First-principles data

- Ba4TiIr2O10 (No. 36): r2SCAN cell volume per atom 14.9 Å³ per atom
- BaRhPdAl5 (No. 44): r2SCAN DOS(EF) 0.37 per eV per atom
- In5S5Br (No. 31): r2SCAN+SOC SOC-induced valence-band spin splitting 12 meV, conduction-band spin splitting Δc 14 meV
- CH4BaN6O4 (No. 2): r2SCAN+rVV10 shifted to the HSE06 gap long-wavelength limit of the optical refractive index n∞ 1.79, ε_inf 3.21, refractive index at a wavelength of 589 nm 1.84, optical anisotropy Δn in the long-wavelength limit 0.440, birefringence at a wavelength of 589 nm 0.519, Abbe number 21
- HfAg4 (No. 87): r2SCAN L* 80, a* 3, colour coordinate b* 5, C*ab 6
- thiourea (CH4N2S) (Pnma): r2SCAN+rVV10 bandgap pressure coefficient αP -117 meV/GPa, calculated band gap volume deformation potential 1.42 eV, calculated volume deformation potential of the minimum direct band gap 1.17 eV, bulk modulus 12.1 GPa [measured: bulk modulus 7.56 GPa (single crystal, 293 K, from the ultrasonic elastic constants of Haussühl & Pähl)]
- TiSi (No. 63): r2SCAN L* 75, a* 0.00, colour coordinate b* 2, C*ab 2
- CaPt2Zn3 (No. 191): r2SCAN free-carrier plasma frequency 6.17 eV, rms electron group velocity at EF 8.72 ×10⁵ m/s, ρ·λ 12.0 ×10⁻¹⁶ Ω m², min. plasma freq. 4.82 eV, largest principal plasma frequency 8.24 eV, resistivity–mean free path product along the best axis 7.65 ×10⁻¹⁶ Ω m²